## Cr<sub>3</sub>Fe<sub>3</sub>GaBi in Pm, -4.5% uniaxial strain along [100], other dimensions held
GGA-PBEsol results
net moment: 0.85 μB/atom

## CoS in P4/nmm, on the lattice of FeS
DFT-LDA results
net moment: 0.15 μB/atom

## CoZnSiO<sub>4</sub> in Imma, -1% biaxial strain in the (100) plane
DFT-LDA results
net moment: 0.00 μB/atom

## Ca<sub>4</sub>Mn<sub>2</sub>O<sub>7</sub> in Cmce
PBE+U results
net moment: 0.00 μB/atom

## RuCo<sub>5</sub> in P-3m1, -2.4% biaxial strain in the (0001) plane
GGA-PBE results
net moment: 1.30 μB/atom

## LiCuO2 in R-3m
LDA (VWN) results
remark: not the ground state
net moment: 0.00 μB/atom

## CoCuAl in F-43m, +1.5% biaxial strain in the (111) plane
GGA-PBEsol results
net moment: 0.22 μB/atom

## Li2CuO2 in C2/c
DFT-LDA results
remark: doubtful
net moment: 0.07 μB/atom
lab value: Li2CuO2 (Immm): saturation moment per atom 0.198 μB (single crystal, in a saturating field, 1.45 K, pulsed-field magnetization to 60 T)

## Ni<sub>5</sub>Au<sub>2</sub> in C2/m, -3% biaxial strain in the (001) plane, other dimensions held
GGA-PBE results
net moment: 0.36 μB/atom

## Pb<sub>2</sub>RuNbO<sub>6</sub> in I4/m
RPBE results
net moment: 0.10 μB/atom

## W<sub>3</sub>VSe<sub>8</sub> in P3m1
PBE+D3(BJ) results
net moment: 0.07 μB/atom

## PMnO<sub>3</sub> in P4mm, at 5 GPa
GGA-PBE results
net moment: 0.60 μB/atom

## MnPtPdNi in Pmmm, on the lattice of MnCoPdNi
DFT-LDA results
net moment: 1.04 μB/atom

## MnFe<sub>2</sub>Pt<sub>4</sub>Co<sub>5</sub> in Pmmm
GGA-PBEsol results
net moment: 1.48 μB/atom

## V3CrO8 in Cmmm
GGA-PBEsol results
net moment: 0.41 μB/atom

## CrMnO4 in Cmmm, -2.25% uniaxial strain along [100], other dimensions held
GGA-PBE results
net moment: 0.15 μB/atom
lab value: unstrained Mn0.5Cr0.5O2 (alloy, orthorhombically distorted rutile, CaCl2 type, Pnnm): saturation moment per atom 0.107 μB

## Sr<sub>2</sub>FeSb<sub>2</sub>O<sub>8</sub> in C2/m
r2SCAN meta-GGA results
net moment: 0.00 μB/atom

## Sr<sub>2</sub>Fe<sub>2</sub>OS<sub>2</sub>F<sub>2</sub> in I4/mmm
PW91 results
net moment: 0.75 μB/atom

## Sr<sub>2</sub>NiTeO<sub>6</sub> in I4/m
LDA (VWN) results
remark: not the ground state
net moment: 0.20 μB/atom

## CoCu2Ni in P3m1
GGA-PBEsol results
net moment: 0.53 μB/atom

## Mn<sub>2</sub>AuZn in P4/mmm
r2SCAN meta-GGA results
net moment: 0.00 μB/atom

## Cr2MoO9 in Cmmm
GGA-PBE results
net moment: 0.03 μB/atom

## NiFe in R-3m
PW91 results
net moment: 1.60 μB/atom
lab value: Fe0.5Ni0.5 (alloy, Fm-3m): saturation moment per atom 1.56 μB (single crystal, 300 K, disordered, volume magnetization)

## Fe<sub>2</sub>CoNi in Pmmm, -1% uniaxial strain along [010]
LAK results
net moment: 2.02 μB/atom

## HfV<sub>4</sub>S<sub>5</sub>Se<sub>5</sub> in P3m1, at 2 GPa
PBE+D3(BJ) results
remark: doubtful
net moment: 0.20 μB/atom

## Fe<sub>4</sub>PtNi<sub>3</sub> in I4/mmm
GGA-PBEsol results
net moment: 1.60 μB/atom

## TiS in F-43m
r2SCAN meta-GGA results
net moment: 0.59 μB/atom

## Mo3Fe3AlGe in Pm, +2.4% biaxial strain in the (010) plane
GGA-PBE results
net moment: 0.80 μB/atom

## HfCrN<sub>2</sub> in P-6m2
GGA-PBEsol results
net moment: 0.42 μB/atom

## VMoCl<sub>4</sub> in P2/m
DFT-LDA results
remark: doubtful
net moment: 0.22 μB/atom

## MnS<sub>2</sub> in Pnnm
GGA-PBEsol results
net moment: 0.00 μB/atom

## VNbO<sub>4</sub> in P-4m2, on the lattice of ScNbO4
DFT-LDA results
net moment: 0.33 μB/atom